Computed values

NaCl-type SrTe | PBE | mean atomic volume 38.2 Å3/atom
ordered Ga₀.₂₅Al₀.₇₅N (P-4m2), under uniaxial strain of +2% in the [001] direction | PBEsol | mean atomic volume 10.8 Å3/atom
half-Heusler ZrNiSn | PET-OMAD-S (machine-learned potential) | mean atomic volume 18.6 Å3/atom; vs lab value: volume = 18.91 Å³/atom (diffraction)
zinc-blende AlP, under uniaxial strain of +2.4% in the [001] direction | GFN1-xTB (tight binding) | mean atomic volume 21.7 Å3/atom
zinc-blende AlAs (F-43m) | GFN1-xTB (tight binding) | mean atomic volume 21.7 Å3/atom; vs lab value: volume = 22.67 Å³/atom (diffraction)
fcc Ti | MEAM (force field) | mean atomic volume 17.4 Å3/atom; vs lab value: Ti (P63/mmc): volume = 17.66 Å³/atom (diffraction)
L21 TiCu₂Al, external pressure of 16 GPa | PBEsol | mean atomic volume 12.1 Å3/atom; vs lab value: TiCu2Al (Fm-3m) at ambient pressure: volume = 13.66 Å³/atom (diffraction)
SiGe (P-6m2) | PET-MAD-S 1.6 (machine-learned potential) | mean atomic volume 21.4 Å3/atom
CaGaSiH (P3m1), -1.5% (0001) biaxial strain | MACE-MPA-0 (machine-learned potential) | mean atomic volume 16.6 Å3/atom; vs lab value: unstrained CaGaSiH (P3m1): volume = 17.26 Å³/atom (diffraction)
PdSiGe (I-4m2) | r2SCAN | mean atomic volume 17.1 Å3/atom
ε-HfH₂, -1.6% (001) biaxial strain | RPBE | mean atomic volume 8.9 Å3/atom; vs lab value: unstrained HfH2 (I4/mmm): volume = 8.79 Å³/atom (diffraction)
K₄I₃F (Pm-3m) | PBE+D3(BJ) | mean atomic volume 39.3 Å3/atom
β-HgS (F-43m) | LDA | mean atomic volume 24.7 Å3/atom; vs lab value: volume = 25.05 Å³/atom (diffraction)
Li₂AgIn (F-43m) | r2SCAN | mean atomic volume 17.5 Å3/atom; vs lab value: volume = 17.74 Å³/atom (diffraction)
LiI (Fm-3m), -1.5% (001) biaxial strain | CHGNet 0.3.0+D3(BJ) (machine-learned potential) | mean atomic volume 24.7 Å3/atom; vs lab value: unstrained LiI (Fm-3m): volume = 27.00 Å³/atom (diffraction)
TaHfC₂ (R-3m) | PBEsol | mean atomic volume 11.5 Å3/atom
Ca₃PCl₃ (Pm-3m), +1.5% (001) biaxial strain | PBEsol | mean atomic volume 26.1 Å3/atom; vs lab value: unstrained Ca3PCl3 (Pm-3m): volume = 26.22 Å³/atom (diffraction)
WNb (Pm-3m) | PBEsol | mean atomic volume 16.5 Å3/atom
CdZnS2 (P-4m2), +1.2% biaxial strain in the (001) plane | PBEsol | mean atomic volume 22.0 Å3/atom
layered alpha-LiAlO₂ | PBE+D4 | mean atomic volume 8.0 Å3/atom; vs lab value: LiAlO2 (P41212): volume = 10.52 Å³/atom (diffraction)
YNiSb (F-43m), +2.4% biaxial strain in the (001) plane | PET-OMAD-S (machine-learned potential) | mean atomic volume 21.3 Å3/atom; vs lab value: unstrained YNiSb (F-43m): volume = 20.96 Å³/atom (diffraction)
rhombohedral GeTe | MACE-MPA-0 (machine-learned potential) | mean atomic volume 28.6 Å3/atom; vs lab value: GeTe (Fm-3m): volume = 27.27 Å³/atom (diffraction)
KO3Cl phase II (R3m) | LDA | mean atomic volume 14.7 Å3/atom; vs lab value: KO3Cl (P21/m): volume = 17.05 Å³/atom (diffraction)
CaSiO3 (R-3c) | PBEsol | mean atomic volume 13.6 Å3/atom; vs lab value: CaSiO3 (P-1): volume = 13.26 Å³/atom (diffraction)
CsCl-type CsI | PBEsol | mean atomic volume 46.0 Å3/atom; vs lab value: volume = 47.62 Å³/atom (diffraction)
CdO (Fm-3m) | BLYP | mean atomic volume 14.2 Å3/atom; vs lab value: volume = 12.94 Å³/atom (diffraction)
cubic Na₂MoO₄ | PBEsol | mean atomic volume 13.4 Å3/atom; vs lab value: volume = 13.50 Å³/atom (298 K, diffraction)
hcp Y (P63/mmc), +1.5% biaxial strain in the (0001) plane | MEAM (force field) | mean atomic volume 33.8 Å3/atom; vs lab value: unstrained Y (P63/mmc): volume = 33.18 Å³/atom (diffraction)
AuPd₂In (P-3m1) | PET-OMAD-S (machine-learned potential) | mean atomic volume 16.7 Å3/atom
scheelite-type PbWO₄ (I4₁/a) | PBEsol | mean atomic volume 14.8 Å3/atom; vs lab value: volume = 14.89 Å³/atom (diffraction)
InBP2 (P3m1) | r2SCAN | mean atomic volume 18.1 Å3/atom
HfZrCN (P3m1) | r2SCAN | mean atomic volume 12.3 Å3/atom